With PBE, we obtain for ScInN2 [C2/m] an atomic volume of 12 Å³/atom.

Calculations on In6TeSSe4 [Cm] with SevenNet-l3i5+D3(BJ) (machine-learned potential) yield an atomic volume of 30 Å³/atom.

Calculations on chromatite (CaCrO$_4$) with r2SCAN+rVV10 yield an atomic volume of 13 Å³/atom. Experiment gives it a volume of 13.89 Å³/atom (diffraction).

With PBEsol+U, we obtain for Rb$_2$KCrF$_6$ [Fm$\bar{3}$m] an atomic volume of 17 Å³/atom. Measurements on it find a volume of 17.14 Å³/atom (diffraction).

With PBEsol, we obtain for Fe$_5$Co$_2$ [C2/m] an atomic volume of 11 Å³/atom.

With PBE, we obtain for Y$_3$NbO$_7$ [Cmcm] an atomic volume of 13 Å³/atom.

With PET-MAD-S 1.6+D3(BJ) (machine-learned potential), we obtain for ordered Sc$_{0.625}$Al$_{0.25}$In$_{0.125}$N [Cmm2] an atomic volume of 11 Å³/atom.

Calculations on ilmenite NaBiO3 [R-3] with PBE yield an atomic volume of 15 Å³/atom. In the lab, it shows a volume of 14.30 Å³/atom (diffraction).

Calculations on 2H-CdI$_2$ with PBE+D3(BJ) yield an atomic volume of 35 Å³/atom. As measured, CdI2 (P3m1) has a volume of 35.47 Å³/atom (diffraction).

With AM05, we obtain for hcp Mg [P63/mmc] an atomic volume of 23 Å³/atom. When it is measured, the volume is 23.79 Å³/atom (diffraction).

With LDA, we obtain for PtCuAl$_4$ [I422] an atomic volume of 15 Å³/atom.

Calculations on ordered Mg$_{0.75}$Cd$_{0.25}$O [Pm$\bar{3}$m] with CHGNet 0.3.0 (machine-learned potential) yield an atomic volume of 11 Å³/atom.

Calculations on Pt2Al3 [P-3m1] with PBEsol yield an atomic volume of 16 Å³/atom.

With PET-OMAD-S (machine-learned potential), we obtain for Na$_2$Cd$_3$SeS$_3$ [R3m] an atomic volume of 25 Å³/atom.

With PET-OMat-S (machine-learned potential), we obtain for face-centered cubic Yb an atomic volume of 30 Å³/atom. In experiments on Yb (Fm-3m), the volume is 41.28 Å³/atom (diffraction).

Calculations on ordered Al$_{0.5}$In$_{1.5}$SbBi [Fmm2] with PBE+D3(BJ) yield an atomic volume of 28 Å³/atom.

With PBEsol, we obtain for NaYBi [I4/mmm] an atomic volume of 32 Å³/atom.

Calculations on NaLaHfZrO$_6$ [Cm] with SevenNet-0 (machine-learned potential) yield an atomic volume of 14 Å³/atom.

With PBE, we obtain for NbSiAs [P4/nmm] an atomic volume of 16 Å³/atom. In the lab, it shows a volume of 16.04 Å³/atom (diffraction).

Calculations on KAlTi$_2$O$_6$ [Amm2] with MACE-MPA-0 (machine-learned potential) yield an atomic volume of 17 Å³/atom.

Calculations on Ga2BSbAs2 [P3m1] with PBEsol yield an atomic volume of 21 Å³/atom.

With PBEsol, we obtain for Na$_2$Cd$_3$Se$_3$S [R3m] an atomic volume of 27 Å³/atom.

Calculations on Sn$_2$CGe [P3m1] with PBE yield an atomic volume of 23 Å³/atom.

Calculations on hexagonal CdSe with r2SCAN yield an atomic volume of 29 Å³/atom. Experiment gives it a volume of 28.05 Å³/atom (diffraction).

Calculations on AlInO$_3$ [P6$_3$/mmc] with r2SCAN yield an atomic volume of 11 Å³/atom.

With CHGNet 0.3.0 (machine-learned potential), we obtain for CuNi$_2$O$_4$ [Fd$\bar{3}$m] an atomic volume of 10 Å³/atom.

With SevenNet-l3i5 (machine-learned potential), we obtain for ordered In$_{0.5}$Al$_{0.5}$P [Pmc2$_1$] an atomic volume of 24 Å³/atom.

Calculations on zinc-blende AlAs with MACE-MPA-0 (machine-learned potential) yield an atomic volume of 23 Å³/atom. In the lab, it shows a volume of 22.67 Å³/atom (diffraction).

With r2SCAN, we obtain for ordered Mo$_{0.5}$W$_{0.5}$N [P$\bar{6}$m2] an atomic volume of 10 Å³/atom.

With vdW-DF-C09, we obtain for hcp Y [P6$_3$/mmc] an atomic volume of 31 Å³/atom. Experiment gives Y (P63/mmc) a volume of 33.18 Å³/atom (diffraction).

Calculations on TaV$_5$N$_6$ [P$\bar{6}$2m] with PET-OMAD-S (machine-learned potential) yield an atomic volume of 9 Å³/atom.

With PBE, we obtain for VW$_2$Ge$_2$Si$_4$ [Fmmm] an atomic volume of 14 Å³/atom.